Experiment gives undoped CdGeAs2 (I-42d) a band gap of 0.56 eV (295 K, infrared transmission).
Q: What does HSE06 hybrid DFT give for Pt substituting for Ge in chalcopyrite CdGeAs2 [I-42d] (1 in 8)?
A: The theoretical widest gap in the density of states around E_F is 0.310 eV and the theoretical gap between the highest occupied and lowest unoccupied levels is 0.000 eV.

Q: What does r2SCAN+D4 give for a neutral interstitial Li atom in ordered In0.25Ga0.625Al0.125P [P3m1] (48-atom cell)?
A: The theoretical widest gap in the density of states around E_F is 0.961 eV and the theoretical gap between the highest occupied and lowest unoccupied levels is 0.000 eV.

Q: What does HISS give for ordered Ba0.25Sr0.75ZrO3 [Pm]?
A: The theoretical widest gap in the density of states around E_F is 5.955 eV and the theoretical gap between the highest occupied and lowest unoccupied levels is 5.955 eV.

Task: estimate the DFT-LDA result for a neutral Sb vacancy defect in ordered AlAs0.75Sb0.25 [Amm2] (48-atom cell).
Answer: theoretical widest gap in the density of states around E_F 0.568 eV and theoretical gap between the highest occupied and lowest unoccupied levels 0.000 eV

Q: What does HSE06 hybrid DFT give for In2Ga4P5Sb [Cm]?
A: The theoretical widest gap in the density of states around E_F is 1.204 eV and the theoretical gap between the highest occupied and lowest unoccupied levels is 1.204 eV.

Q: What does DFT (PBEsol) give for Ca2ZnO3 [Immm]?
A: The theoretical widest gap in the density of states around E_F is 2.841 eV and the theoretical gap between the highest occupied and lowest unoccupied levels is 2.841 eV.

Task: estimate the r2SCAN meta-GGA result for RbGdTe4 [P4/nbm].
Answer: theoretical widest gap in the density of states around E_F 0.346 eV and theoretical gap between the highest occupied and lowest unoccupied levels 0.346 eV

Q: What does HSE12s give for a neutral B self-interstitial in InAl2B3N6 [Cm] (36-atom cell)?
A: The theoretical widest gap in the density of states around E_F is 1.196 eV, the theoretical gap between the highest occupied and lowest unoccupied levels is 0.206 eV, the cell spin magnetic moment is 0.994 Bohr magnetons and the maximum spin magnetic moment on a single atom is 0.269 Bohr magnetons.

Task: estimate the r2SCAN meta-GGA result for a neutral In vacancy defect (site 3 of 4) in ordered In0.5Al0.5P0.875As0.125 [Pm] (32-atom cell).
Answer: theoretical widest gap in the density of states around E_F 1.265 eV and theoretical gap between the highest occupied and lowest unoccupied levels 0.000 eV

Task: estimate the HSE06 hybrid DFT result for As replacing N in SrCa2N2 [P-3m1] (1 in 12).
Answer: theoretical widest gap in the density of states around E_F 2.432 eV and theoretical gap between the highest occupied and lowest unoccupied levels 2.432 eV

Q: What does HSE06 hybrid DFT give for Cu replacing Zn (site 3 of 4) in ordered Cd0.5Zn0.5S0.875Se0.125 [P3m1] (1 in 12)?
A: The theoretical widest gap in the density of states around E_F is 2.095 eV and the theoretical gap between the highest occupied and lowest unoccupied levels is 0.000 eV.

When undoped YTaO4 (C2/c) is measured, the band gap is 5.0 eV (transmittance).
Q: What does DFT (PBEsol) give for C replacing O (3-fold site) in fergusonite YTaO4 [C2/c] (3.12% C) (remark: doubtful)?
A: The theoretical widest gap in the density of states around E_F is 1.530 eV.

Q: What does B3PW91 give for ordered In0.375Ga0.625P0.875As0.125 [Pmm2]?
A: The theoretical widest gap in the density of states around E_F is 1.945 eV and the theoretical gap between the highest occupied and lowest unoccupied levels is 1.945 eV.

Q: What does TASK give for Mg3MnO4 [Pmmm]?
A: The theoretical widest gap in the density of states around E_F is 4.043 eV and the theoretical gap between the highest occupied and lowest unoccupied levels is 4.043 eV.

Task: estimate the PBE0 result for MgHfN2 [R-3m].
Answer: theoretical widest gap in the density of states around E_F 2.909 eV and theoretical gap between the highest occupied and lowest unoccupied levels 2.909 eV

Q: What does HSE06 hybrid DFT give for Li2MoOF5 [Cm] (remark: doubtful)?
A: The theoretical widest gap in the density of states around E_F is 3.316 eV.

Task: estimate the HSE06 hybrid DFT result for Al replacing B in CaB12Sn [Fm-3m] (1 in 48) (remark: doubtful: the cell isn't fully relaxed).
Answer: theoretical widest gap in the density of states around E_F 0.499 eV and theoretical gap between the highest occupied and lowest unoccupied levels 0.499 eV

Experimentally, undoped Al2O3 (phase not stated) has a band gap of 8.8 eV.
Task: estimate the PBEsol+D3(BJ) result for a neutral Al vacancy in Al2O3 [Cm] (30-atom cell).
Answer: theoretical widest gap in the density of states around E_F 3.725 eV and theoretical gap between the highest occupied and lowest unoccupied levels 0.039 eV

Task: estimate the HSE06 hybrid DFT result for PdSnSe3 [C2/m].
Answer: theoretical widest gap in the density of states around E_F 1.436 eV and theoretical gap between the highest occupied and lowest unoccupied levels 1.436 eV

Q: What does HSE06 hybrid DFT give for Cd3ZnS3Te [Cm]?
A: The theoretical widest gap in the density of states around E_F is 1.194 eV and the theoretical gap between the highest occupied and lowest unoccupied levels is 1.194 eV.

Q: What does HSE06 hybrid DFT give for GeAs2Te4 [R-3m]?
A: The theoretical widest gap in the density of states around E_F is 0.429 eV and the theoretical gap between the highest occupied and lowest unoccupied levels is 0.429 eV.

Task: estimate the HSE06 hybrid DFT result for S replacing O in SrZnC2O6 [R-3] (4.17% S).
Answer: theoretical widest gap in the density of states around E_F 5.051 eV and theoretical gap between the highest occupied and lowest unoccupied levels 5.051 eV

Task: estimate the r2SCAN+D3(BJ) result for Ge substituting for Bi (6-fold site) in SrBi2TiO6 [R3] (1 in 6) (remark: doubtful).
Answer: theoretical widest gap in the density of states around E_F 0.881 eV

Q: What does optB88-vdW give for Zn substituting for Li in LiTlSSe [I212121] (6.25% Zn)?
A: The theoretical widest gap in the density of states around E_F is 0.862 eV and the theoretical gap between the highest occupied and lowest unoccupied levels is 0.000 eV.